Simulation summary

Compound & Space group & System & Functional & Remark & Result & measured \\
\hline
MgPtO₃ & #148 & pH: 7 & a Pourbaix diagram & - & Pourbaix decomposition energy at pH 7 and 1.23 V 0.15 eV atom⁻¹; proportion of atoms other than O and H forming aqueous or gaseous species at 1.23 V and pH 7 50 %; volume of O-bearing solid corrosion products normalized to the volume of material consumed (pH 7, 1.23 V) 0.6 & - \\
HB3O4 & I212121 & - & DD-r²SCANH & - & DD-r2SCANH minimum direct gap minus fundamental gap 0.00 eV & - \\
K₂SrWO₅ & #99 & - & r²SCAN & - & volumetric mass density 5.10 g/cm3; energy relative to competing phases 169 meV atom⁻¹; cohesive energy 5.19 eV atom⁻¹ & - \\
MnVO₃ & #33 & - & r²SCAN+U & - & maximum local moment m_max 4.14 μ_B; volume magnetization μ0M 0.00 T; energy advantage of parallel spin alignment over the best alternative arrangement -9.9 meV per magnetic atom & - \\
LiTiF₃ & #221 & - & r²SCAN & - & maximum local moment m_max 1.66 μ_B; volume magnetization μ0M 0.00 T; energy advantage of parallel spin alignment over the best alternative arrangement -47.2 meV per magnetic atom & - \\
Y₄Fe₃C₃ & #218 & - & r²SCAN & - & volumetric mass density 4.94 g/cm3; energy relative to competing phases 79 meV atom⁻¹; cohesive energy 5.56 eV atom⁻¹; D(EF) 0.48 per eV per atom & - \\
SiAs₂ & #147 & - & r²SCAN+rVV10 & - & magnetic moment 0.00 Bohr magnetons per atom & - \\
BaRh₆Sb₄ & #187 & - & r²SCAN & - & ΔHf -0.56 eV atom⁻¹ & - \\
Fe₂F₅ & #10 & - & r²SCAN & - & cell volume per atom 11.4 Å^3/atom & - \\
Li₂MnCl₄ & #12 & - & r²SCAN & - & magnetic moment 0.00 Bohr magnetons per atom & - \\
marcasite-type RuTe₂ & - & - & r²SCAN+rVV10 & - & calculated smallest valence-to-conduction band separation at the same k-point 1.26 eV & - \\
YNiC & #131 & - & r²SCAN & - & cell volume per atom 15.1 Å^3/atom & - \\
LiLa₃Mn₂O₉ & #165 & - & r²SCAN+U & - & calculated VBM–CBM gap 2.79 eV & - \\
La₂Cu₂I & #187 & - & GGA-PBE & - & ΔHf -0.61 eV atom⁻¹ & - \\
MgIn₂Se₄ & #11 & - & r²SCAN & - & ΔHf -0.91 eV atom⁻¹ & - \\
NpMn₂ & #227 & - & r²SCAN & - & cell volume per atom 17.2 Å^3/atom & volume 15.75 Å³/atom (diffraction) \\
NaNpF₆ & #225 & - & r²SCAN & the magnetic order is undecided & maximum local moment m_max 1.77 μ_B; volume magnetization μ0M 0.14 T; energy advantage of parallel spin alignment over the best alternative arrangement 0.0 meV per magnetic atom & - \\
Ca₂Y₂S₅ & #83 & - & HSE & - & calculated VBM–CBM gap 2.08 eV & - \\
MgCd₂In₂ & #139 & - & r²SCAN & - & magnetic moment 0.00 Bohr magnetons per atom & - \\
Na₂ZnAc₂S₅ & #186 & - & r²SCAN+rVV10 & - & magnetic moment 0.00 Bohr magnetons per atom & - \\
K₂AgCuO₄ & #47 & - & r²SCAN+rVV10 & - & G 28 GPa; Young modulus 72 GPa & - \\
GaBr₃ & #23 & - & r²SCAN+D4 & - & cell volume per atom 32.8 Å^3/atom & GaBr3 (P21/c): volume 32.76 Å³/atom (diffraction) \\
Os₃Ga₂Ge₃ & #2 & - & r²SCAN & - & magnetic moment 0.00 Bohr magnetons per atom & - \\
CrGe & #62 & - & r²SCAN & - & G 70.3 GPa; Young modulus 161 GPa & - \\